Ga₃ZnPt₄Y₂ (No. 115), -3.6% uniaxial deformation along [110]
functional: PBEsol+SOC
average DOS within approximately ±0.2 eV of the Fermi level: 0.432 states/eV per atom

Yb₄Sb₂O (No. 139)
functional: HSE06
remark: 4f levels left out
computed electronic band gap: 1.2 eV

ZnPdCo₂Sc₄ (No. 166), ferromagnetic (0001) planes stacked antiferromagnetically
functional: r²SCAN
remark: doubtful: it includes the strain energy of another functional's geometry
total energy with respect to the ferromagnetically initialised solution: 90.24 meV per Co atom

GaCuSi₂O₆ (No. 146), biaxially strained by +1% in the (0001) plane
functional: HSE06
strain perpendicular to the (0001) plane: -0.618 %

NbSeS (Pm)
functional: HSE06+D3(BJ)
computed electronic band gap: 0.0 eV

RhMnTe (No. 216)
functional: RPA@PBEsol
remark: doubtful: it includes the strain energy of another functional's geometry
heat of formation: -0.4 eV/atom

AgGaS2 (R-3m), +1.5% shear strain between [11-20] and [1-100]
functional: PBEsol+D3
remark: doubtful
reciprocal of the direction-averaged inverse hole effective mass: 0.573 mₑ

Zn₄AuAgPt₆ (No. 139)
functional: r2SCAN+rVV10
computed electronic band gap: 0.0 eV

alpha-GeSe (Pnma), +1.5% biaxial strain in the (001) plane
functional: r2SCAN+rVV10
lattice parameter a: 11.17 Å
length of lattice vector b: 3.863 Å
cell length c: 4.452 Å
calculated density: 5.241 g/cm3
mean nearest-neighbour distance: 2.553 Å
shortest Se–neighbor distance in the first coordination shell: 2.553 Å
experiment: GeSe (Pnma): a = 10.818, b = 3.833, c = 4.388 Å (powder XRD, on the paper's own axes); unstrained GeSe (orthorhombic, Pnma): density 5.52 g/cm³

Fe₂NbBa₃S₉ (No. 164)
functional: PET-OMat-S (machine-learned potential)
heat of formation: -1.1 eV/atom

ScMnTiSi2 (C2/m)
functional: PBEsol
average DOS within approximately ±0.2 eV of the Fermi level: 0.822 states/eV per atom

MgAs₄Se₈ (No. 12)
functional: r2SCAN+D3(BJ)
computed electronic band gap: 0.0 eV

Al₅Co₄W (No. 123)
functional: HSE06
electron spin polarization in an energy window around EF: 6.78 %
maximum local spin moment: 1.173 Bohr magnetons

SnGe₃SSe₃ (No. 107)
functional: TM
remark: doubtful: it includes the strain energy of another functional's geometry
heat of formation: -0.2 eV/atom

SnCs₂Br₄I₂ (No. 139), constrained to the Cs₂SnCl₄I₂ lattice
functional: PBEsol
Hill shear modulus: 4.74 GPa
isotropic Young's modulus in the Voigt–Reuss–Hill (VRH) scheme: 13.20 GPa
c11: 27.39 GPa
c12: 13.63 GPa
c13: 19.96 GPa

Au₄CaP₂ (No. 65)
functional: LDA
remark: doubtful: it includes the strain energy of another functional's geometry
heat of formation: -0.4 eV/atom

MnCd₂O₃ (No. 164)
functional: PET-OMat-S (machine-learned potential)
remark: without LO-TO splitting
highest Γ-point phonon frequency: 431 cm⁻¹

Sc₄CSeS₂ (No. 67)
functional: PBEsol
average DOS within approximately ±0.4 eV of the Fermi level: 0.345 states/eV per atom
Hill shear modulus: 72.83 GPa
isotropic Young's modulus in the Voigt–Reuss–Hill (VRH) scheme: 178.0 GPa
Γ-point frequency of the computational cell's topmost phonon branch: 531.1 cm⁻¹
energy difference ΔE with respect to the I4/mmm ordered configuration: 13.97 meV per atom
Hill-averaged Poisson ratio: 0.222

Zn₃Cd₂MgTe₆ (No. 8)
functional: PET-OMat-S (machine-learned potential)
Hill shear modulus: 16.01 GPa
isotropic Young's modulus in the Voigt–Reuss–Hill (VRH) scheme: 41.98 GPa
Hill-averaged Poisson ratio: 0.311
aggregate compressional wave velocity VP: 3.369 km/s
speed of sound (shear waves, polycrystal): 1.764 km/s
Debye characteristic temperature from elastic data: 184.0 K

Ti3Pt4Bi4 (I-42m), +1% biaxial strain in the (100) plane
functional: GW (G₀W₀@HSE06)
computed electronic band gap: 0.7 eV

simple cubic Sb
functional: r²SCAN
B0: 59 GPa
experiment: Sb (trigonal, R-3m): bulk modulus 38.7 GPa (single crystal, 298 K, Reuss value from single-crystal elastic constants)

LaPd4Al (Cmmm)
functional: r²SCAN
heat of formation: -0.9 eV/atom

AuZrF₆ (No. 225)
functional: PBEsol+SOC
average DOS within approximately ±0.2 eV of the Fermi level: 0.794 states/eV per atom

Cl (No. 64), external pressure of 3 GPa
functional: HSE06+D3
maximum first-shell bond length around chlorine: 1.970 Å
relative change in volume ΔV/V0: -24.81 %